DFT results

Compound, Space group, Case, Theory, Remark, Result, experiment
CuAg3I4, P-43m, -, GGA-PBEsol, -, volume 31.5 Å³/atom, -
PdNiAu2, P4/mmm, -, GGA-PBE, -, energy of formation 0.00 eV/atom, -
As4S3Se3, Cm, -, PBE+D3(BJ), -, volume 21.7 Å³/atom, -
PdSe2, Pa-3, "(001) surface, 9.4 Å film", GGA-PBE, -, surface energy 0.20 J/m2, -
RhAl3 (110) surface, P4/mmm, 8.1 Å film, r²SCAN, -, calculated band gap 0.00 eV, -
hexagonal GaTe, P63/mmc, -, PBE+D3, -, volume 31.2 Å³/atom, GaTe (C2/m): volume = 29.94 Å³/atom (diffraction)
La2Zr2O7, Fd-3m, -, SevenNet-l3i5 (machine-learned potential), -, energy of formation -3.47 eV/atom, "formation enthalpy = -4102 kJ/mol (powder, 298 K, high-temperature oxide melt drop solution calorimetry)"
Na2H6SeSO10, P1, -, LDA, doubtful, hole mass (harmonic mean over directions) 7.930 m_e, -